formula	symmetry	case	method	computed band gap [eV]	experimental value
Ca2CdI2Br4	C2/m	-	HSE06+D3(BJ)	3.66	-
CH3Cl	Cmc21	at 3 GPa	HSE06+D3	7.37	-
Nb2Pb	I4/mmm	-	DFT (LDA)	0.00	-
MgCo2P2	I4/mmm	-	r2SCAN+rVV10	0.00	-
Si2CGe	P-4m2	-	vdW-DF-cx	0.00	-
CuCd2GaSe4	I-42m	using the CuHg2GaSe4 cell parameters	HISS+SOC	1.77	-
NbWTa2Si4	Pmm2	-	r2SCAN+D3(BJ)+SOC	0.00	-
CdHfN2	R-3m	-1.6% biaxial strain in the (0001) plane	DFT-HSE06	2.86	-
A15 Ti3Ir	-	(001) plane strained biaxially by +3.6%	DFT-HSE06	0.00	unstrained Ti3Ir (Pm-3n): band gap = 0 eV (a metal, no gap)
VMo2CrO6	R3	external pressure of 4 GPa	HSE12s	0.00	-
Ba3S2Se	P-3m1	-	DFT-HSE06	2.92	-
B3As2Sb	I-4m2	(001) plane strained biaxially by +2%	DFT-HSE06	1.23	-